Simulation summary

Calculations on Ba5Rh2Au (Fmmm) with DFT-LDA yield an electronic density of states near the Fermi level (within about 0.4 eV) of 0.643 states/eV per atom.
Calculations on double perovskite NaLa₂RuO₆ with DFT (PBEsol) (remark: not the ground state) yield a maximum site-projected spin moment of 1.623 μ_B. In experiments on NaLa2RuO6 (P21/c), the ordered moment is 1.87 μB (monoclinic double perovskite, for Ru, 4 K, neutron powder diffraction).
With DFT-LDA, we obtain for monoclinic AlSbO₄ (C2/m) (remark: doubtful: it includes the strain energy of another functional's geometry) a ΔHf of -2.31 eV per atom.
Calculations on an Al_Ti center in anti-CdI2-type Ti₂O (P3̄m1) (1 out of 18) with DFT (PBEsol) yield an electronic density of states near the Fermi level (within about 0.4 eV) of 0.421 states/eV per atom.
With HSE06 hybrid DFT, we obtain for a (100) film of Sr2ZnPAs (about 14 Å thick (on the ordered crystal's own axes), with N for the outermost P) a calculated energy band gap of 1.06 eV.
With DFT-LDA, we obtain for a Sn_Si center in hexagonal ZrCo₃Si₂ (P6/mmm) (1 out of 12) an electronic density of states near the Fermi level (within about 0.4 eV) of 0.728 states/eV per atom.
Calculations on a Mn_Ti center (14-fold site) in tetragonal Ti₅Ni₃ (P4/mmm) (1 out of 20) with r2SCAN meta-GGA yield an electronic density of states near the Fermi level (within about 0.4 eV) of 0.986 states/eV per atom.
With PBE0, we obtain for a Br_Se center (site 3 of 3) in orthorhombic Cu₂CdGeSe₄ (1 out of 16) (remark: doubtful) a calculated largest spacing between adjacent energy levels near the Fermi level of 0.919 eV. Measurements on undoped Cu2CdGeSe4 (Pmn21) find a band gap of 1.27 eV (powder, external quantum efficiency edge).
With HSE06 hybrid DFT, we obtain for a neutral Pt-on-La antisite (next to 7 Pt) in La4Pt3Au (Pmm2) (32-atom cell, from the pure elements) (remark: doubtful: it includes the strain energy of another functional's geometry) a defect formation energy of 1.94 eV.
With DFT (PBEsol), we obtain for a Li_Si center in orthorhombic Ru₂Si (Pnma) (1 out of 8) an electronic density of states near the Fermi level (within about 0.4 eV) of 0.875 states/eV per atom.
With GAM, we obtain for a film, in (110) orientation, of ZrTaRu (thickness of about 11 Å, with substitution of the outermost Ru by Rh) an electronic density of states near the Fermi level (within about 0.2 eV) of 0.868 states/eV per atom.
With DFT (PBEsol), we obtain for the (001) face of tetragonal Li₄IrO₅ (I4/m) (slab thickness = 7.8 Å) an electronic density of states near the Fermi level (within about 0.2 eV) of 0.658 states/eV per atom.
With r2SCAN meta-GGA, we obtain for the (101̄1) face of trigonal La₂Pd₆Sn (P3̄m1) (slab thickness = 7.7 Å) an electronic density of states near the Fermi level (within about 0.2 eV) of 0.430 states/eV per atom.
Calculations on Nb substituting for Pt in PtTe (R-3m) (1 in 14) with r2SCAN meta-GGA yield an electronic density of states near the Fermi level (within about 0.4 eV) of 0.444 states/eV per atom.
With WC, we obtain for tetragonal MnFe₃ (P4/mmm) an electronic density of states near the Fermi level (within about 0.2 eV) of 1.016 states/eV per atom, a mean Fermi speed of 2.526 10⁵ m/s, a spin polarisation in the vicinity of the Fermi level of 41.52 % and a maximum site-projected spin moment of 2.267 μ_B.
With r2SCAN+SOC, we obtain for a P_As× center (next to 5 Al and 1 Ga) in triclinic GaAl₆P₃As₄ (P1̄) (28-atom cell, chemical potentials of the pure elements) (remark: doubtful: it includes the strain energy of another functional's geometry) a defect formation energy of -0.18 eV.
Calculations on alpha-quartz SiO₂ with r2SCAN meta-GGA yield a cell parameter a of 4.925 Å, a c lattice constant of 5.423 Å, a density of 2.627 g cm⁻³, a mean NN distance of 1.612 Å and a shortest interatomic contact of 1.612 Å. As measured, it has a = 4.91, c = 5.371 Å (α-quartz, natural mineral, XRD Rietveld) and a density of 2.65 g/cm³ (β-quartz (low-temperature form, trigonal), 293 K).
With r2SCAN meta-GGA, we obtain for a Mg_Cu× center in hexagonal SrMgCu₂ (P6₃/mmc) (periodic cell with 32 atoms) an electronic density of states near the Fermi level (within about 0.4 eV) of 0.461 states/eV per atom.
Calculations on the (100) face of tetragonal Ti₂PdSi₂ (P4/mbm) (slab thickness = 6.2 Å) with MS-B86bl yield an electronic density of states near the Fermi level (within about 0.2 eV) of 0.649 states/eV per atom.
Calculations on monoclinic SrMg₉Y₂ (C2/m) with DFT (PBEsol) yield an electronic density of states near the Fermi level (within about 0.4 eV) of 0.840 states/eV per atom.
With r2SCAN meta-GGA, we obtain for monoclinic MgGeO₃ (Cm) a ΔHf of -2.16 eV per atom. In the lab, MgGeO3 (phase not stated) shows a formation enthalpy of -1208.3 kJ/mol (298 K).
With HSE06 hybrid DFT, we obtain for a Ta_Cd center in wurtzite CdTe (1 out of 18) (remark: doubtful) a calculated largest spacing between adjacent energy levels near the Fermi level of 0.828 eV. Measurements on CdTe (P63mc) find a band gap of 1.47 eV (film, UV-Vis absorption).
With MACE-MPA-0 (machine-learned potential), we obtain for an As_Te center in trigonal HfTaSe₃Te (P3m1) (1 out of 4) (remark: doubtful: it includes the strain energy of another functional's geometry) a ΔE_sub of 0.36 eV.
With rVV10, we obtain for Br substituting for Se in Y2TeSe (R3m) (1 in 7) (remark: doubtful: it includes the strain energy of another functional's geometry) a ΔE_sub of 1.59 eV.
With HSE06 hybrid DFT, we obtain for Zr substituting for Nb (next to 12 Al) in Ti3Nb3Al10 (Cmmm) (1 in 6) a ΔE_sub of -0.45 eV.
Calculations on the (112̄0) face of rhombohedral TiAlN₂ (R3̄m) (slab thickness = 8.7 Å) with MEAM (force field) yield an E_surf of 2.61 J m⁻².
With DFT (PBEsol), we obtain for monoclinic Cs₆AgAu₃I₂ (C2) a ΔHf of -0.57 eV per atom.
Calculations on monoclinic InNbO₄ with DFT (PBEsol) yield a Hill shear modulus of 64.87 GPa, an E_VRH of 173.2 GPa, an isotropic Poisson ratio (VRH) of 0.335, a polycrystalline longitudinal elastic wave velocity vl of 6.468 km/s, a shear sound speed (polycrystalline) of 3.225 km/s and a θD^el of 469.8 K.
Calculations on an As_Fe center in L10 NiFe (1 out of 16) with r2SCAN meta-GGA yield an electronic density of states near the Fermi level (within about 0.4 eV) of 0.586 states/eV per atom, a spin polarisation in the vicinity of the Fermi level of -51.86 %, a total spin moment ms of the cell of 53.9 μ_B and a maximum site-projected spin moment of 2.994 μ_B.
With DFT (PBEsol), we obtain for orthorhombic Sc₈AsPBi₆ (Immm) an electronic density of states near the Fermi level (within about 0.4 eV) of 0.287 states/eV per atom and an energy relative to the composition-weighted average of Sc₄AsBi₃ and Sc₄PBi₃ in their Cmmm forms of 0.499 meV per atom.
With r2SCAN meta-GGA, we obtain for Ti substituting for Zr (8-fold site) in ZrNiCuAl (P-6m2) (1 in 8) a ΔE_sub of 0.44 eV.
Calculations on the (100) face of monoclinic ScSeS (P2₁) (slab thickness = 3.7 Å) with r2SCAN meta-GGA (remark: doubtful: the cell's symmetry or starting geometry may have kept it from a lower structure) yield a calculated energy band gap of 0.00 eV.